Computed values

lithium mercury telluride (Li₂Hg₂Te₃) [#44] was studied in r2SCAN, where its average volume per atom equals 30 Å³ per atom.

Within r2SCAN+U, zinc iron tantalum oxide (Zn₂FeTaO₆) [#146] is found to have an average volume per atom of 11 Å³ per atom.

magnesium diselenite (MgSe₂O₅) [#60] was studied in HSE06, where its average volume per atom equals 13 Å³ per atom.

SeO2 [P41212] was studied in r2SCAN+rVV10, where its average volume per atom equals 14 Å³ per atom. As measured, SeO2 (P42/mbc) has a volume of 14.75 Å³/atom (286 K, diffraction).

Within r2SCAN, Ta₃ReTc₂ intermetallic [#164] is found to have an average volume per atom of 16 Å³ per atom.

sodium aluminum tetrafluoride (NaAlF₄) [#62] was studied in r2SCAN, where its average volume per atom equals 12 Å³ per atom. As measured, NaAlF4 (Cmcm) has a volume of 11.84 Å³/atom (diffraction).

Sc₄NCl₆ [#55] was studied in r2SCAN+rVV10, where its average volume per atom equals 22 Å³ per atom.

Within r2SCAN+rVV10, mercury tin chloride (Hg₂SnCl₆) [#82] is found to have an average volume per atom of 31 Å³ per atom.

Within r2SCAN, yttrium scandium selenide (YScSe₂) [#164] is found to have an average volume per atom of 22 Å³ per atom.

Within r2SCAN, Mg2Hg2Zn [P4/m] is found to have an average volume per atom of 20 Å³ per atom.

Within r2SCAN+rVV10, Ta₂BS₂ [#164] is found to have an average volume per atom of 17 Å³ per atom.

palladium indium germanide (Pd₅InGe) [#123] was studied in r2SCAN, where its average volume per atom equals 16 Å³ per atom.